DFT results

Q: What does PET-OMat-S (machine-learned potential) give for rhombohedral LiNbO₃ [R3c] (at 3 GPa)?
A: The volume is 10.8 Å³ per atom.
Experimentally, LiNbO3 (R3c) at ambient pressure has a volume of 10.62 Å³/atom (300 K, diffraction).

Task: estimate the QSGW result for cubic BaZrO3 [Pm-3m] (+2% uniaxial strain along [001], other dimensions held).
Answer: theoretical smallest direct gap 5.917 eV
Experimentally, unstrained BaZrO3 (cubic perovskite, Pm-3m) has a smallest direct gap of 4.89 eV (UV-visible transmittance).

Q: What does LDA give for chalcopyrite ZnSnAs₂ [I-42d]?
A: The theoretical band gap is 0.00 eV.
Measurements on it find a band gap of 0.7 eV (polycrystal, thermal gap from Arrhenius slope of high-temperature conductivity).

Task: estimate the r²SCAN result for BaCaCu [I4mm].
Answer: volume 33.9 Å³ per atom

Task: estimate the PET-OMAD-S (machine-learned potential) result for HfV₂TaC₄ [Pmm2] (remark: without LO-TO splitting).
Answer: highest zone-center phonon 711 cm⁻¹

Q: What does GFN1-xTB (tight binding) give for MoSi5Ge6 [P3m1]?
A: The bulk modulus is 76 GPa.

Q: What does PBEsol give for CuAlF₆ [R-3]?
A: The magnetic moment is 0.25 μB per atom.

Task: estimate the r²SCAN result for BeZn2Te3 [P3m1] (at 1.5 GPa) (remark: without LO-TO splitting).
Answer: highest zone-center phonon 475 cm⁻¹

Task: estimate the HSE06 result for MgHg₂Te₃ [I-4m2] (on the lattice of CdHg2Te3).
Answer: theoretical band gap 0.82 eV

Task: estimate the rev-vdW-DF2 result for ordered In₀.₂₅Al₀.₇₅As [Pmm2].
Answer: volume 24.6 Å³ per atom

Q: What does PBEsol give for wurtzite CdSe [P6₃mc] (at 4 GPa)?
A: The volume is 26.5 Å³ per atom.
Experimentally, CdSe (P63mc) at ambient pressure has a volume of 28.05 Å³/atom (diffraction).

Task: estimate the r²SCAN result for B₄PAs₂Sb [R3m].
Answer: lowest optical phonon at the zone centre (negative if imaginary) 94.46 cm⁻¹

Task: estimate the PBEsol result for Ag₂W₃Mo₃O₁₆ [C2].
Answer: volume 11.5 Å³ per atom

Q: What does r²SCAN give for Ga2O3 [R-3]?
A: The lowest optical phonon at the zone centre (negative if imaginary) is 135.0 cm⁻¹, the mean electronic relative permittivity is 3.855 and the long-wavelength refractive index (mean over directions) is 1.963.
Experiment gives Ga2O3 (C2/m) an electronic permittivity of 3.7 (from n squared) and a refractive index of 1.84 (single crystal, at 980 nm, lower of two values).

Q: What does revTPSS give for SiGe [Amm2] (+3% shear strain between [100] and [001])?
A: The energy relative to the unstrained cell is 4.064 meV/atom and the shear stress is 2.054 GPa.

Task: estimate the HSE12s result for ZnAs [Pbca] (-1.6% uniaxial strain along [010]).
Answer: theoretical band gap 0.95 eV
In the lab, unstrained ZnAs (Pbca) shows a band gap of 0.9 eV (diffuse reflectance).